Compound  Space group  System  Theory  Result  experiment
Mg4Te3S  R3m  (11-20) surface  r2SCAN+rVV10  surface energy 0.4 J/m2  -
hexagonal CTb₂Te  No. 194  -  HSE  formation energy -1.0 eV/atom  -
monoclinic AlGaO₃  -  -  HSE  formation energy -2.6 eV/atom  -
monoclinic CdMg₂Te₅Zn₂  No. 5  -  r2SCAN+rVV10  volume 31 Å³/atom  -
orthorhombic NbPdSi  No. 62  (210) face  r²SCAN  work function 4.7 eV  -
alpha-NaVO3  C2/c  -  r2SCAN+rVV10  volume 13 Å³/atom  NaVO3 (Cc): volume = 13.74 Å³/atom (diffraction)
monoclinic CaO₈V₃  No. 11  -  r2SCAN+U  calculated least direct gap 0.93 eV  -
orthorhombic Ag₂GeHgSe₄  No. 31  -  HSE  calculated band gap 0.6 eV  -
rocksalt manganese selenide  -  -  r²SCAN  density 5.58 g/cm³; energy above competing phases 40 meV/atom; cohesive energy 3.78 eV/atom  density = 5.55 g/cm³ (288 K), cohesive energy = 680 kJ/mol, or 3.52 eV per atom (heats of formation)
Y5SnTe4  I4/m  (110) surface  r²SCAN  surface energy 0.6 J/m2  -
rhombohedral HgSTeZn  No. 160  -  r²SCAN  density 6.52 g/cm³; energy above competing phases 228 meV/atom; cohesive energy 2.14 eV/atom; states at Fermi level 0.02 per eV per atom  -
orthorhombic CSeTi₃  No. 63  -  r²SCAN  volume 14 Å³/atom  -
cubic beryllium telluride (BeTe)  No. 216  -  r2SCAN with the gap of HSE06, with independent particles  highest principal long-wave refractive index 2.59; energy of the single oscillator that stands for its dispersion 6.3 eV  -
rocksalt vanadium carbide  -  -  r²SCAN  volume 9 Å³/atom  volume = 9.14 Å³/atom (diffraction)
triclinic KSb₂Se₄  No. 2  -  HSE  calculated band gap 1.6 eV  -
monoclinic KO₈S₂Sc  No. 12  -  a photodiode's simulation (drift-diffusion, with HSE06's gap and AMSET on r2SCAN's bands)  bandwidth-efficiency product 0.00 GHz; quantum efficiency at 193 nm 0.00 %  -
tetragonal Ga₁₀Sc₁₁  No. 139  -  r²SCAN  formation energy -0.6 eV/atom  -
cubic thorium monoxide (ThO)  No. 225  -  r²SCAN  shear modulus 84 GPa; Young's modulus 218 GPa  -
post-perovskite CaO₃Pt  -  -  HSE  calculated least direct gap 3.22 eV  -
orthorhombic NiSi₂Th  No. 63  -  the Boltzmann equation for a metal (on r2SCAN's electron-phonon coupling, with PBEsol's spin-orbit correction)  mean free path of electrons at 300 K 8.7 nm; phonon-limited resistivity at 300 K 25.52 μΩ cm; resistivity at 300 K of a square wire 8 nm wide in r2SCAN, with any correction for spin-orbit coupling 32.3 μΩ cm; Drude lifetime of the electrons at 300 K in r2SCAN, with any correction for spin-orbit coupling 14.8 fs; ratio of the highest to the lowest resistivity by direction in r2SCAN, with any correction for spin-orbit coupling 1.89; phonon-limited resistivity at 300 K along the best direction in r2SCAN, with any correction for spin-orbit coupling 18.63 μΩ cm  -
monoclinic Ca₂Mn₃O₈  No. 12  -  Boltzmann equation in the hybrid HSE06  share of the lattice thermal conductivity that is tunnelling between modes at 300 K by the Boltzmann equation in HSE06 1.81 %; mean width of the phonons, as a share of their frequency, in HSE06 at 300 K 0.8 %  -
hexagonal C₃CoN₃Ra₃  No. 176  -  Boltzmann equation in r2SCAN  share of the lattice thermal conductivity that is tunnelling between modes in r2SCAN at 300 K 4.34 %; ratio of the best direction's lattice thermal conductivity to the worst's at 300 K by the Boltzmann equation in r2SCAN 1.90; lattice thermal conductivity in its worst direction at 300 K by the Boltzmann equation in r2SCAN 2.14 W/(m K); mean width of the phonons, as a share of their frequency, in r2SCAN at 300 K 3.0 %; mean lattice thermal conductivity at 300 K by the Boltzmann equation in r2SCAN 2.78 W/(m K)  -
orthorhombic InLuO₃  No. 73  -  r2SCANh, of the electrons alone, at long wavelengths  refractive index 1.962; birefringence 0.004  -
tetragonal protactinium diphosphide (PaP₂)  No. 129  (001) face  r2SCAN+rVV10  work function 4.8 eV  -